| compound | symmetry | system | theory | remark | result | measured |
|---|---|---|---|---|---|---|
| alpha-BeCl2 | Ibam | (001) biaxial strain, ε = +2.4% | r2SCAN+D3(BJ) | - | maximum first-shell Cl–neighbour separation r_max 2.026 angstrom; relative change in the (001) interplanar spacing -0.219 % | - |
| InGaAs2 | Cm | Cm order with 39% unlike pairs | DFT (PBE) | doubtful: it includes the strain energy of another functional's geometry | configurational energy relative to the ordered Cm structure containing 56% unlike pairs 2.359 meV per atom | - |
| cubic Cs2PdF6 | Fm-3m | +1% [111] uniaxial strain | DFT (PBEsol) | doubtful | orientationally averaged effective hole mass (harmonic average) 5.920 m₀ | - |
| Sr2ZrSnO6 | I4/m | on the lattice of Sr2TiSnO6 | HSE03 | - | computed direct band gap 5.968 eV | - |
| tetragonal InGeSbTe4 | I-4m2 | P = 4 GPa | DFT (PBEsol) | - | relative volume change -7.135 % | - |
| hexagonal Ta2CrN3 | P-6 | - | hybrid DFT (HSE06) | - | magnetization M 0.23 μB per atom | - |
| rhombohedral Na4MnSiF12 | R-3m | - | DFT (LDA) | - | largest local magnetic moment (spin contribution) 2.845 μ_B | - |
| rhombohedral InGaNSb | R3m | - | PW91 | doubtful | mean carrier speed at the Fermi energy 4.365 10⁵ m/s | - |
| cubic BaSrNiWO6 | F-43m | -0.8% [001] uniaxial strain | PET-OMat-S (machine-learned potential) | - | ΔE vs. the undeformed cell 0.395 meV per atom; longitudinal stress in uniaxial tension (+) or compression (−) -1.237 GPa | - |
| tetragonal ordered SnS0.5Te0.5 | P4/mmm | - | PET-OMAD-S (machine-learned potential) | - | average volume per atom 27.7 Å3/atom | - |
| tetragonal AgGaS2 | - | (001) biaxial strain, ε = +1% | DFT (PBE) | - | ΔE vs. the undeformed cell 0.781 meV per atom; ⟨σ∥⟩ (tension positive) 0.590 GPa | - |
| MgAl3B8 | Pmmm | - | DFT (r2SCAN) | - | heat of formation -0.12 eV/atom | - |
| CdSnO2 | P4mm | - | PBE+D3(BJ) | - | theoretical density 6.415 g/cm3; mean nearest-neighbor separation 2.221 angstrom; c-axis length 4.326 angstrom; average of the 4 shortest interatomic distances from the Cd site 2.243 angstrom | - |
| tetragonal ordered Ta0.75Nb0.25Ru | I4/mmm | - | MACE-MPA-0 (machine-learned potential) | - | heat of formation -0.30 eV/atom | - |
| orthorhombic NbCd | Pmma | - | DFT (PBEsol) | - | average volume per atom 18.5 Å3/atom | - |
| AgFeOTe | R3m | - | DFT (PBE) | not the ground state | electronic density of states near the Fermi level (within about 0.2 eV) 0.728 states/eV per atom; mean carrier speed at the Fermi energy 3.518 10⁵ m/s; electron spin polarization in an energy window around EF -34.03 %; largest local magnetic moment (spin contribution) 3.453 μ_B | - |
| GeSi3O8 | P2/m | on the lattice of SnSi3O8 | PW91 | - | CBM effective mass 0.35 m₀ | - |
| trigonal MnFe5Se6 | P-3m1 | (0001) biaxial strain, ε = -1.2% | MACE-MPA-0 (machine-learned potential) | - | ΔE vs. the undeformed cell 1.796 meV per atom; ⟨σ∥⟩ (tension positive) -1.504 GPa | - |
| α-WSi2 | - | - | DFT (PBE) | without LO-TO splitting | highest-frequency Γ mode without LO–TO splitting 436 1/cm | WSi2 (I4/mmm): highest zone-centre phonon 450 cm⁻¹ (film, Raman scattering) |
| tetragonal La2SbF2Cl | P4mm | lattice fixed to that of La2AsF2Cl | DFT (PBE) | - | C44 24.88 GPa | - |
| Mn3CuZn4 | Im-3m | -3% biaxial strain in the (111) plane | SevenNet-0 (machine-learned potential) | - | ΔE vs. the undeformed cell 11.30 meV per atom; ⟨σ∥⟩ (tension positive) -4.326 GPa | - |
| hexagonal SbVSe4 | P-6m2 | (11-20) biaxial strain, ε = +1% | PBE+D3(BJ) | - | average volume per atom 22.6 Å3/atom | - |
| hexagonal GaTe | P6_3mc | - | MACE-MPA-0+D3(BJ) (machine-learned potential) | - | Hill-averaged shear modulus GH 19.63 GPa; E_VRH 48.62 GPa; C11 74.97 GPa; C12 26.93 GPa; C13 13.81 GPa; C33 39.12 GPa | - |
| trigonal Hg2ZnS2Se | P3m1 | - | PET-OMat-S (machine-learned potential) | without LO-TO splitting | highest-frequency Γ mode without LO–TO splitting 271 1/cm | - |